Ga7AlN3As5 (Cm)
functional: MACE-MPA-0 (machine-learned potential)
remark: without LO-TO splitting
ω_max(Γ): 543 cm⁻¹

Sn2SSe (R-3m), -0.5% biaxial strain in the (11-20) plane
functional: PET-OMat-S (machine-learned potential)
remark: without LO-TO splitting
ω_max(Γ): 171 cm⁻¹

ordered HgS0.5Se0.5 (P3m1)
functional: Stillinger-Weber (force field)
remark: without LO-TO splitting
ω_max(Γ): 341 cm⁻¹

CaF2 (Fm-3m), +1.5% uniaxial strain along [110]
functional: PBE+D3(BJ)
remark: without LO-TO splitting
ω_max(Γ): 320 cm⁻¹
expt.: unstrained CaF2 (fluorite, Fm-3m): highest zone-centre phonon 320 cm⁻¹ (Raman spectroscopy)

GeZnTe2 (I4/mcm)
functional: PET-OMAD-S (machine-learned potential)
remark: without LO-TO splitting
ω_max(Γ): 191 cm⁻¹

Mg2SSe (P3m1)
functional: PBE
remark: without LO-TO splitting
ω_max(Γ): 323 cm⁻¹

Al1 In1 N5 Y3 (Cm)
functional: PET-OMat-S (machine-learned potential)
remark: without LO-TO splitting
ω_max(Γ): 579 cm⁻¹

Ge1 O6 Sn1 Zn2 (R3)
functional: PBE
remark: without LO-TO splitting
ω_max(Γ): 662 cm⁻¹

hcp Ru (P63/mmc), +1.5% isotropic strain within the (0001) plane
functional: PBEsol
remark: without LO-TO splitting
ω_max(Γ): 270 cm⁻¹

Li2 Nb1 O6 Os1 (R3)
functional: SevenNet-0 (machine-learned potential)
remark: without LO-TO splitting
ω_max(Γ): 751 cm⁻¹

Sc2InN3 (P-3m1), +2.4% biaxial strain in the (0001) plane
functional: PET-MAD-S 1.6 (machine-learned potential)
remark: without LO-TO splitting
ω_max(Γ): 619 cm⁻¹

C1 Ti2 (R-3m)
functional: PBE
remark: without LO-TO splitting
ω_max(Γ): 632 cm⁻¹

Ga2 W1 (P63/mmc)
functional: MACE-MPA-0 (machine-learned potential)
remark: without LO-TO splitting
ω_max(Γ): 349 cm⁻¹

BaTeSe (Fmmm)
functional: PBEsol
remark: without LO-TO splitting
ω_max(Γ): 233 cm⁻¹

SrN2 (I4/mmm)
functional: PET-OMAD-S (machine-learned potential)
remark: without LO-TO splitting
ω_max(Γ): 1554 cm⁻¹

C2 Nb1 Si1 (P63mc)
functional: PET-OMAD-S (machine-learned potential)
remark: without LO-TO splitting
ω_max(Γ): 731 cm⁻¹